First-principles data

* Ca2InSbO6 (space group C2/m), +1.6% biaxial strain in the (100) plane, other dimensions held: optPBE-vdW energy relative to the unstrained cell 6.466 meV/atom, mean in-plane stress, positive in tension 5.058 GPa
* AlCdIrTi (space group F$\bar{4}$3m, No. 216): rVV10 volume 16.3 Å³ per atom
* Ni5PtCo2 (space group I4/mmm): DFT-HSE06 (remark: doubtful: the cell isn't fully relaxed) density of states within about 0.4 eV of the Fermi level 0.287 states/eV per atom, spin polarisation near the Fermi level -39.75 %, highest zone-centre vibration of the computed cell 288.9 cm⁻¹, largest spin moment on one atom 2.415 μB, energy of mixing from Ni3Co and Pt3Co in the Pm-3m structure -49.81 meV/atom
* GeTe$_{3}$ (space group P4/mmm, No. 123): DFT-HSE06 energy of formation 0.10 eV per atom
* Zn3Ir (space group I4/mmm), on the lattice of Zn3Al: DFT (LDA) density of states within about 0.2 eV of the Fermi level 0.382 states/eV per atom, mean Fermi velocity 6.716 10⁵ m/s
* Ti$_{5}$Zn (space group P$\bar{6}$m2, No. 187), on the lattice of MgTi5: WC calculated band gap 0.00 eV
* ThNF (space group R$\bar{3}$m, No. 166), +0.75% biaxial strain in the (0001) plane: DFT-HSE06 lattice constant a 4.027 Å, lattice constant c 20.18 Å, density 9.320 g/cm³, mean distance to the nearest neighbour 2.430 Å, shortest distance from F to its first shell of neighbours 2.621 Å, longest distance from F to its first shell of neighbours 2.915 Å [expt.: unstrained ThNF (R-3m): a = 4.009, c = 20.229 Å]
* AlCuAuZr (space group F$\bar{4}$3m, No. 216), on the lattice of ZrNiCuAl: DFT-HSE06 calculated band gap 0.00 eV